PBEsol gives B20 iron monosilicide a density of 6.517 g/cm³, a mean distance to the nearest neighbour of 2.261 Å, a lattice constant a of 4.406 Å and a mean distance from the Fe site to its 13 nearest neighbours of 2.520 Å. In experiments on FeSi (P213), the density is 6.1 g/cm³ (cubic, 298 K) and a = 4.489 Å (cubic).
rVV10 gives HfSnS2Se2 (space group P3m1) a bulk modulus of 36 GPa.
LDA predicts that ScNbSi2 (space group Pmc21) (-1.5% (001) biaxial strain, out-of-plane dimension fixed) has a density of states within about 0.2 eV of the Fermi level of 0.258 states/eV per atom.
LDA gives layered lithium niobite ([0001] axis strained uniaxially by -1.2%) a hole mass (harmonic mean over directions) of 0.602 m_e.
PBE gives Sc3Co9Sn3Si2 (space group P-62m) a volume of 14 Å³/atom.
WC+SOC predicts that AgIn (space group P-6m2) has a density of states within about 0.2 eV of the Fermi level of 0.286 states/eV per atom and a mean Fermi velocity of 11.26 10⁵ m/s.
WC predicts that rocksalt titanium(IV) carbide has an elastic constant C44 of 177.6 GPa, a Poisson's ratio (Hill average) of 0.211, a longitudinal speed of sound in a polycrystal of 10.25 km/s, a transverse speed of sound in a polycrystal of 6.201 km/s and an elastic Debye temperature of 947.6 K. In the lab, TiC (Fm-3m) shows a C44 of 175 GPa (cubic, single crystal, 298 K), a Poisson's ratio of 0.191, a longitudinal speed of sound of 10.09 km/s (ceramic, 96% dense, pulse-echo ultrasonic), a transverse speed of sound of 6.1 km/s (ceramic, 96% dense, pulse-echo ultrasonic) and a Debye temperature of 845 K (calorimetric).
GW (G0W0@PBEsol) gives cubic BaZrO3 (space group Pm-3m) (+2.25% uniaxial strain along [001]) a calculated band gap of 4.6 eV. Experiment gives unstrained BaZrO3 (cubic perovskite, Pm-3m) a band gap of 5.3 eV.
PBE predicts that CoCdO3 (space group C2/c) has a largest spin moment on one atom of 0.905 μB.
PBEsol predicts that CuPt-ordered InGaSb2 (space group R3m) (remark: doubtful) has a shear modulus (Hill average) of 22.89 GPa, a Young's modulus (Hill average) of 58.96 GPa, a Poisson's ratio (Hill average) of 0.288, a Vickers hardness (empirical estimate) of 3.457 GPa, a longitudinal speed of sound in a polycrystal of 3.695 km/s and a transverse speed of sound in a polycrystal of 2.017 km/s.
PET-MAD-S 1.6 (machine-learned potential) predicts that PbHgSSe (space group P3m1) (remark: without LO-TO splitting) has a highest zone-center phonon of 248 cm-1.
HSE06@PBE predicts that WSSe (space group P3m1) has a calculated band gap of 0.9 eV. Experiment gives WSSe (P3m1) an optical gap of 1.9 eV (film, 1 layer, 0 K, photoluminescence).
PBE gives MoNi (space group P-6m2) a volume of 13 Å³/atom.
rev-vdW-DF2 gives BaReO3 (space group P63/mmc) a density of states within about 0.2 eV of the Fermi level of 0.489 states/eV per atom.
HSE03 gives Pb2TiSnO6 (space group P4/mmm) a calculated band gap of 2.8 eV.
PET-OMAD-S (machine-learned potential) gives InGaAs2N4 (space group P3m1) a volume of 14 Å³/atom.
PBEsol predicts that MgTe3 (space group P-421m) (under biaxial strain of -1% in the (001) plane) has a volume of 32 Å³/atom.
GFN1-xTB (tight binding) gives Al5P2As2Sb (space group R3m) a volume of 22 Å³/atom.
PET-OMat-S (machine-learned potential) predicts that SnSi3 (space group P-4m2) (lattice parameters set to GeSi3 values) has a lowest optical phonon at the zone centre (negative if imaginary) of 59.98 cm⁻¹.
PBE+D3(BJ) gives trigonal elemental selenium (space group P3221) (-2.25% strain along the [11-20] axis, no transverse cell relaxation) a mean distance to the nearest neighbour of 2.446 Å, a shortest distance from Se to its first shell of neighbours of 2.444 Å and a longest distance from Se to its first shell of neighbours of 2.451 Å.
PBEsol predicts that Ru7Co (space group Pmmm) has a density of states within about 0.2 eV of the Fermi level of 1.187 states/eV per atom, a spin polarisation near the Fermi level of -6.98 % and a largest spin moment on one atom of 1.213 μB.
HSE06@PBE predicts that Sn4S7Se (space group R3m) ([11-20] axis strained uniaxially by +2.4%) has a calculated smallest direct gap of 1.596 eV.
PET-OMAD-S (machine-learned potential) gives Hf4Ti2C3N3 (space group Pm) a lowest optical phonon at the zone centre (negative if imaginary) of 112.7 cm⁻¹.
PBEsol predicts that scandium orthoaluminate (ScAlO3) (space group Cm) ([001] axis strained uniaxially by -2.4%) has an electron effective mass of 0.69 m_e.
PBEsol gives Ba2TiTaO6 (space group P4/mmm) (under biaxial strain of -1% in the (100) plane) a density of states within about 0.2 eV of the Fermi level of 0.221 states/eV per atom.
MACE-MPA-0 (machine-learned potential) predicts that Nb4TiN5 (space group I4/mmm) has a bulk modulus of 283 GPa.
PBE gives SnSi5 (space group P3m1) (+1% (0001) biaxial strain, out-of-plane dimension fixed) a lowest optical phonon at the zone centre (negative if imaginary) of 68.10 cm⁻¹.
r2SCAN predicts that Al3PAsSb (space group P3m1) (under biaxial strain of -1.5% in the (0001) plane) has a lattice constant a of 4.019 Å, a lattice constant c of 10.11 Å, a density of 3.623 g/cm³, a mean distance to the nearest neighbour of 2.441 Å, a shortest distance from Al to its first shell of neighbours of 2.375 Å and a longest distance from Al to its first shell of neighbours of 2.656 Å.
PBEsol predicts that PdCoSe2 (space group R-3m) (under biaxial strain of -1.2% in the (0001) plane) has a calculated band gap of 0.0 eV.
SevenNet-0 (machine-learned potential) gives ThPb3 (space group Pm-3m) a bulk modulus of 61 GPa.
LAK predicts that molybdenum (Mo) (3 GPa) has a calculated band gap of 0.0 eV. Measurements on Mo (Im-3m) at ambient pressure find a band gap of 0 eV (a metal, no gap).
PBE gives Fe2Co4InSb (space group R-3m) a magnetic moment of 1.4 μB/atom.